alpha-NbO<sub>2</sub> (I4<sub>1</sub>/a) was studied in CAM-B3LYP, where its calculated band gap equals 4.4 eV. In experiments on it, the band gap is 0.88 eV. Within HISS, cubic GaCoRuTa (F-43m) is found to have a calculated band gap of 0.0 eV. WAl5 (R32) (-2% biaxial strain in the (10-10) plane) was studied in PBEsol, where its calculated band gap equals 0.0 eV. monoclinic SiH<sub>3</sub>F (P2<sub>1</sub>/c) was studied in HSE06+D3, where its calculated band gap equals 7.6 eV. Within optB88-vdW, rhombohedral Al<sub>3</sub>CuRh<sub>4</sub> (R-3m) (+1% [1-100] uniaxial strain) is found to have a calculated band gap of 0.0 eV. monoclinic Ta<sub>2</sub>TiScO<sub>8</sub> (P2) was studied in PBEsol, where its calculated band gap equals 0.0 eV. Within r2SCAN+D3(BJ), β-V<sub>2</sub>Mg<sub>2</sub>O<sub>7</sub> ((001) plane strained biaxially by +1.5%) is found to have a calculated band gap of 3.3 eV. Within HSE06+D3(BJ), trigonal TiHf<sub>3</sub>S<sub>4</sub>Se<sub>4</sub> (P-3m1) ((0001) plane strained biaxially by +0.5%) is found to have a calculated band gap of 0.6 eV. rhombohedral Pb<sub>5</sub>C<sub>2</sub>Ge<sub>3</sub> (R3m) was studied in PBEsol, where its calculated band gap equals 0.0 eV. monoclinic Zn<sub>8</sub>Au<sub>3</sub> (C2/m) was studied in r²SCAN, where its calculated band gap equals 0.0 eV. orthorhombic NiCo<sub>5</sub> (Cmmm) (+0.8% [100] uniaxial strain) was studied in HSEsol, where its calculated band gap equals 0.0 eV. Within LDA, monoclinic C<sub>4</sub>H<sub>8</sub>N<sub>2</sub>O<sub>4</sub> (C2/m) (pressure: 8 GPa) is found to have a calculated band gap of 2.7 eV. Within PBEsol, Zr3AlN (Cmcm) (+0.8% biaxial strain in the (010) plane) is found to have a calculated band gap of 0.0 eV. hexagonal PbAuLa (P6<sub>3</sub>mc) (+1.5% [1-100]/[0001] shear strain) was studied in PBE0, where its calculated band gap equals 0.0 eV. monoclinic SnHfS<sub>3</sub>Se (Cm) (-1.6% [010] uniaxial strain) was studied in HSE06+D3(BJ) (remark: doubtful), where its calculated band gap equals 0.4 eV. monoclinic HfCu<sub>2</sub>SSe<sub>2</sub> (C2/m) (+2.4% [010] uniaxial strain, lateral dimensions fixed) was studied in HSE06, where its calculated band gap equals 1.7 eV. B2 PtAl (Pm-3m) was studied in mBEEF, where its calculated band gap equals 0.0 eV. As measured, PtAl (cubic chiral B20 (FeSi type), P213) has a band gap of 0 eV (metallic, no gap). Within TPSS, ilmenite-type SnZnO<sub>3</sub> (R-3) (+2.25% [11-20]/[0001] shear strain) is found to have a calculated band gap of 1.6 eV. In the lab, unstrained SnZnO3 (R-3) shows an optical gap of 3.7 eV (at an unstated temperature, by optical absorption). Al4NP2Sb (Amm2) (Pm order with 62% unlike pairs) was studied in HSE06, where its calculated band gap equals 0.0 eV. Within HSEsol, tetragonal ScN (P4<sub>2</sub>/mnm) is found to have a calculated band gap of 3.1 eV. Experimentally, ScN (Fm-3m) has a band gap of 0.9 eV. Within r2SCAN+D3(BJ), orthorhombic HgCl<sub>2</sub> (Pnma) is found to have a calculated band gap of 3.2 eV. As measured, it has a band gap of 4.4 eV. Within HSE06, triclinic Cd<sub>4</sub>ZnS<sub>4</sub>Se (P1) (-1.5% [010] uniaxial strain) is found to have a calculated band gap of 2.1 eV. monoclinic Zn<sub>3</sub>NaKO<sub>4</sub> (Cm) was studied in HSE06, where its calculated band gap equals 2.8 eV. Within GW (G0W0 from r2SCAN), triclinic C<sub>14</sub>H<sub>16</sub>Cl<sub>2</sub>N<sub>2</sub>O<sub>6</sub> (P-1) is found to have a calculated band gap of 4.2 eV. triclinic C<sub>18</sub>H<sub>15</sub>BrF<sub>3</sub>NO (P1) was studied in r2SCAN+rVV10, where its calculated band gap equals 3.7 eV. wolframite-type TaInO<sub>4</sub> ((010) plane strained biaxially by -2%) was studied in WC, where its calculated band gap equals 3.7 eV. orthorhombic AuCu<sub>5</sub>Co<sub>4</sub>Hf<sub>6</sub> (Amm2) (-2.4% [001] uniaxial strain) was studied in HSE06, where its calculated band gap equals 0.0 eV. Within WC, orthorhombic NbN (Cmcm) is found to have a calculated band gap of 0.0 eV. Measurements on NbN (δ, cubic, Fm-3m) find a band gap of 0 eV (a metal, no gap). Within r²SCAN, orthorhombic Al<sub>4</sub>AgNiCo<sub>2</sub> (Pmm2) (at the lattice parameters of Co<sub>2</sub>NiCuAl<sub>4</sub>) is found to have a calculated band gap of 0.0 eV. Within RS-DDH, orthorhombic TaSr<sub>2</sub>NO<sub>3</sub> (Immm) ((001) plane strained biaxially by +3%) is found to have a calculated band gap of 1.9 eV. Within HSE06, rhombohedral SnLa<sub>2</sub>SrO<sub>6</sub> (R-3) is found to have a calculated band gap of 5.4 eV. Within MS1, CdAl2O4 (Imma) is found to have a calculated band gap of 2.7 eV.